First-principles data

orthorhombic Sn2Ge3Se5 (Immm) (-3% (001) biaxial strain) was studied in vdW-DF2, where its calculated band gap equals 0.00 eV. As measured, Sn0.40Ge0.60Se (Pnma) has a band gap of 1.05 eV (nanostructure, diffuse reflectance).